Formula & Space group & System & Functional & Remark & Result & observed \\
\hline
orthorhombic Mn₂N & Pnnm, No. 58 & (001) plane strained biaxially by +2% & optB86b-vdW+SOC & - & net magnetization 1.4 μB per atom & - \\
Nb3Cr5C4 & P4mm & no spin & PBEsol & - & V/N 11 Å3/atom & - \\
tetragonal Ga₂AsBi & I4̄2d, No. 122 & - & PET-OMAD-S (machine-learned potential) & - & formation energy per atom -0.1 eV/atom & - \\
wurtzite ZnSe & P63mc & -0.75% uniaxial strain along [1-100] & HISS & - & V/N 23 Å3/atom & unstrained ZnSe (P63mc): volume = 22.39 Å³/atom (diffraction) \\
tetragonal Fe₅Pt₃ & I4̄m2, No. 119 & pressurized to 1.5 GPa & MACE-MPA-0 (machine-learned potential) & - & V/N 14 Å3/atom & - \\
monoclinic Zr₃Ti₂VCu₂ & C2, No. 5 & - & PET-OMat-S (machine-learned potential) & - & bulk elastic modulus 101 GPa & - \\
tetragonal Ba₂Pt₃CuSn₄ & P4̄m2, No. 115 & uniaxial [001] strain of +4.5%, laterally clamped & HISS+SOC & - & calculated bandgap 0.0 eV & - \\
tetragonal NaLiBeGeSe₄ & I4̄, No. 82 & uniaxially strained by -1% along [001] & HSE06 & - & length of lattice vector a 6.234 angstrom; lattice constant c 9.481 angstrom; density 3.852 g/cc; mean nearest-neighbour distance 2.385 angstrom; minimum first-shell distance around Se 2.248 angstrom; longest Se bond length in the first coordination shell 2.833 angstrom & - \\
rhombohedral Ba₆MoWO₁₂ & R3̄, No. 148 & (101̄0) plane strained biaxially by -2% & HSE06 & - & V/N 18 Å3/atom & - \\
tetragonal Co₂ZrSi₂ & I4/mmm, No. 139 & (100) plane strained biaxially by +3% & r²SCAN & - & V/N 14 Å3/atom & - \\
rhombohedral CuGePSe & R3m, No. 160 & +1.5% biaxial strain in (101̄0), no Poisson relaxation & HSE06 & - & DOS within ~0.2 eV of E_F 0.037 states/eV per atom & - \\
Cd2Be4Se3Te3 & P3m1 & +2.4% biaxial strain in the (0001) plane & PET-OMAD-S (machine-learned potential) & - & strain energy E_s 8.322 meV atom⁻¹; average in-plane normal stress (+ tensile, − compressive) 2.325 GPa & - \\
tetragonal CoNi₁₂Ga₃ & P4/mmm, No. 123 & - & r²SCAN & - & density 9.201 g/cc; mean nearest-neighbour distance 2.480 angstrom; length of lattice vector a 3.523 angstrom; lattice constant c 14.14 angstrom; mean distance d_avg of the 12 nearest atoms from the Co site 2.471 angstrom & - \\
vacancy-ordered double perovskite Rb2TeCl6 & Fm-3m & - & r2SCAN0 & - & calculated bandgap 4.2 eV & optical gap = 2.38 eV (300 K, diffuse reflectance) \\
orthorhombic RhSbS & Pmn2₁, No. 31 & uniaxially strained by +0.75% along [100] & r²SCAN & - & longest Sb bond length in the first coordination shell 2.569 angstrom; average strain perpendicular to the loading direction -0.233 % & - \\
tetragonal Ti₄O₅ & I4/m, No. 87 & (001) plane strained biaxially by -2% & r²SCAN & doubtful & DOS within ~0.2 eV of E_F 0.373 states/eV per atom; strain energy E_s 13.20 meV atom⁻¹ & - \\